* Rb2LiZrOF5 [I4mm]: HSE06 mean atomic volume 15.7 A^3/atom
* BaMgPt2In [F222]: HISS+SOC mean atomic volume 23.3 A^3/atom
* rhombohedral Cs3TeO3F3 [R3, No. 146]: r2SCAN static dielectric constant 8.7
* NaSrP [P-62m]: LDA theoretical direct gap E_g,dir 1.245 eV
* tetragonal LaCo2SnSi [I4mm, No. 107]: PET-OMat-S (machine-learned potential) enthalpy of formation -0.52 eV atom⁻¹
* tetragonal Pt3Pd [I4/mmm, No. 139], +1.5% biaxial strain in the (001) plane: rMS-RPBEl DOS near E_F (about ±0.2 eV) 1.693 states/eV per atom, average electron speed at the Fermi level 3.139 10⁵ m/s, E_strained − E_unstrained 3.726 meV atom⁻¹, average in-plane normal stress (+ tensile, − compressive) 2.671 GPa
* beta-Y2Si2O7 [C2/m, No. 12], +0.75% biaxial strain in the (100) plane: PET-OMAD-S (machine-learned potential) mean atomic volume 13.1 A^3/atom [experiment: unstrained Y2Si2O7 (C2/m): volume = 12.91 Å³/atom (100 K, diffraction)]
* orthorhombic ZrV2CN2 [Imm2, No. 44]: HSE06 theoretical bandgap 0.00 eV
* rhombohedral InGa3Al3As7 [R3m, No. 160]: PBEsol theoretical direct gap E_g,dir 0.224 eV
* monoclinic BaSrCa2Au4Zn4 [C2/m, No. 12]: vdW-DF3-opt1 DOS near E_F (about ±0.4 eV) 0.567 states/eV per atom
* trigonal SrSbPO6 [P312, No. 149], on the lattice of SrSbAsO6: HSE06 theoretical bandgap 4.65 eV
* monoclinic InGaSb2 [P2/m, No. 10]: PBEsol enthalpy of formation 0.06 eV atom⁻¹